Calculated properties

HSE06 hybrid DFT predicts that 3R-ScAgO2 has a calculated band gap of 3.51 eV. Experimentally, it has an optical gap of 3.8 eV (powder, diffuse reflectance). HSE06 hybrid DFT gives InCdON (space group Pca2_1) a calculated band gap of 0.68 eV. r2SCAN meta-GGA predicts that tin(IV) oxide (space group Pbcn) has a calculated band gap of 1.95 eV. Experimentally, SnO2 (phase not stated) has a band gap of 3.5 eV (before swift heavy ion irradiation). DD-r2SCANH predicts that cubic potassium metaaluminate has a calculated band gap of 6.99 eV. r2SCAN meta-GGA gives AuSrSi3 (space group I4mm) a calculated band gap of 0.00 eV. Experimentally, AuSrSi3 (I4mm) has a band gap of 0 eV (BaNiSn3 type, a metal, no gap). DD-r2SCANH with spin-orbit coupling gives SrGa2Se4 (space group Cccm) a calculated band gap of 3.17 eV. HSE06 hybrid DFT gives hexagonal GaYO3 (space group P6_3cm) a calculated band gap of 4.74 eV. r2SCAN meta-GGA gives vanadium monoboride (space group Pnma) a calculated band gap of 0.00 eV. Experimentally, VB (Cmcm) has a band gap of 0 eV (metallic, no gap).